Simulation summary

| Formula | Space group | Case | measured | Theory | Remark | net magnetization [Bohr magnetons per atom] |
|---|---|---|---|---|---|---|
| L10 FePt | P4/mmm | - | net moment 1.7 μB/atom | r2SCAN meta-GGA | - | 1.75 |
| HfO₈V₃ | C2/m, monoclinic | with the lattice vectors of HfNb₃O₈ | - | DFT (PBEsol) | - | 0.25 |
| AlCo₂W | Fm3̄m, cubic | moments aligned ferromagnetically | - | DFT (PBEsol) | - | 0.46 |
| CdCoO2 | P-4m2 | - | - | DFT (PBEsol) | - | 0.00 |
| Mn2SiO4 | Fd-3m | - | - | DFT (PBEsol) | not the ground state | 1.40 |
| BaMnO3 | R3m | +4.5% biaxial strain in the (0001) plane, other dimensions held | - | r2SCAN meta-GGA | - | 0.20 |
| CoMnO₆Sr₂ | P4/mmm, tetragonal | - | - | DFT (PBEsol) | - | 0.52 |
| BaF₆Mn | Cmme, orthorhombic | - | - | PBE+U | - | 0.38 |
| Ba₂O₆ReZn | Fm3̄m, cubic | - | net moment 0.024 μB/atom (roughly, the net moment of a canted ferromagnet, at 2 K, by SQUID magnetometry, on a polycrystal) | DFT (PBE) | - | 0.10 |
| CCr₂NTi₄ | P3̄m1, trigonal | - | - | optB88-vdW | - | 0.52 |
| CoNiSn2 | P4/mmm | - | - | DFT (PBE) | - | 0.12 |
| Bi₂LaO₆Ti | P3m1, trigonal | - | - | DFT (PBE) | - | 0.10 |